First-principles data

compound	symmetry	case	method	remark	result	observed
Y2SSe2	P-6m2	-	DFT (PBE)	-	mean electron mass 0.83 m_e	-
Pb₂ZrTiO₆ (lead zirconium titanium oxide)	Pmm2, No. 25	input geometry: Pmm2, No. 25	DFT (PBEsol)	-	lattice constant a 4.008 Å; lattice constant b 7.934 Å; lattice constant c 4.273 Å; density 7.938 g/cm³; mean distance to the nearest neighbour 2.033 Å; shortest distance from Pb to another atom 2.469 Å	-
antiperovskite Ca3SnO	Pm-3m	-	DFT (LDA)	-	lowest optical phonon at the zone centre (negative if imaginary) 119.5 cm⁻¹	-
cooperite (PtS)	-	+3% biaxial strain parallel to (100)	DFT (LDA)	-	energy relative to the unstrained cell 29.71 meV/atom; mean in-plane stress, positive in tension 8.621 GPa	-
YScN₂ (yttrium scandium nitride)	P4/mmm, No. 123	-	DFT (PBE)	doubtful: so small a gap may close between the k-points	calculated band gap 0.1 eV	-
CuAu-ordered GaAs₀.₅Sb₀.₅	-	+0.5% uniaxial strain parallel to [001]	PW91	-	volume 27 Å³/atom	-
Au-In-Sn compound Au₃In₄Sn₂	P3̄m1, No. 164	-	DFT (PBE)	-	calculated band gap 0.0 eV	-
ScNbO₄ (scandium niobium oxide)	Pmc2₁, No. 26	-	DFT (PBE)	-	calculated smallest direct gap 3.305 eV	ScNbO4 (monoclinic wolframite-type, P2/c): band gap = 4.8 eV (powder, UV-vis diffuse reflectance)
GaAlNAs	P3m1, No. 156	-3% biaxial strain parallel to (0001)	DFT (r2SCAN)	-	strain normal to the (0001) plane 1.456 %	-
Rb₂SiF₆	Fm3̄m, No. 225	constrained to the K₂SiF₆ lattice	DFT (PBEsol)	without LO-TO splitting	top optical phonon 729 cm-1	unstrained Rb2SiF6 (Fm-3m): highest zone-centre phonon = 732 cm⁻¹ (powder, infrared absorption in Nujol mull)
MoP	P-6m2	-0.8% biaxial strain in the (0001) plane	DFT (PBE)	without LO-TO splitting	top optical phonon 402 cm-1	unstrained MoP (P-6m2): highest zone-centre phonon = 409 cm⁻¹ (single crystal, Raman at room temperature)
Ti3Nb2N5	R-3m	at 3 GPa	DFT (LDA)	-	lattice constant a 2.982 Å; lattice constant c 37.09 Å; density 6.967 g/cm³; mean distance to the nearest neighbour 2.102 Å; shortest distance from N to its first shell of neighbours 2.080 Å; longest distance from N to its first shell of neighbours 2.172 Å	-
ilmenite NaNbO₃	-	-2% uniaxial strain parallel to [112̄0]	HSE06@PBE	-	calculated smallest direct gap 5.982 eV	unstrained NaNbO3 (Pbcm): smallest direct gap = 4.45 eV (295 K, spectroscopic ellipsometry)
SnS₂ (tin sulfide)	I4/m, No. 87	-	DFT (PBEsol)	-	lattice constant a 13.09 Å; lattice constant c 3.716 Å; density 3.812 g/cm³; mean distance to the nearest neighbour 2.529 Å; shortest distance from S to its first shell of neighbours 2.511 Å; longest distance from S to its first shell of neighbours 2.623 Å	SnS2 (berndtite, P-3m1): density = 4.5 g/cm³ (synthetic)
L11 NiCu	-	-	vdW-DF-cx	-	mean Fermi velocity 3.517 10⁵ m/s	-
ordered Sc₀.₅In₀.₅N	R3̄m, No. 166	-1.2% biaxial strain parallel to (0001)	WC	-	energy relative to the unstrained cell 4.782 meV/atom; mean in-plane stress, positive in tension -5.463 GPa	-